In₂Te₃ (indium sesquitelluride) (#156) | rVV10 | V/N 38.7 Å^3/atom [experiment: In2Te3 (F-43m): volume 35.18 Å³/atom (diffraction)]
CuPdSc₂ (#225) | optB86b-vdW | V/N 17.3 Å^3/atom
TaLu₆O₁₂ (#148), (0001) biaxial strain, ε = -1% | r2SCAN | V/N 12.7 Å^3/atom
Co₃W (#187) | OFR2 | V/N 12.0 Å^3/atom [experiment: Co3W (P63/mmc): volume 11.69 Å³/atom (diffraction)]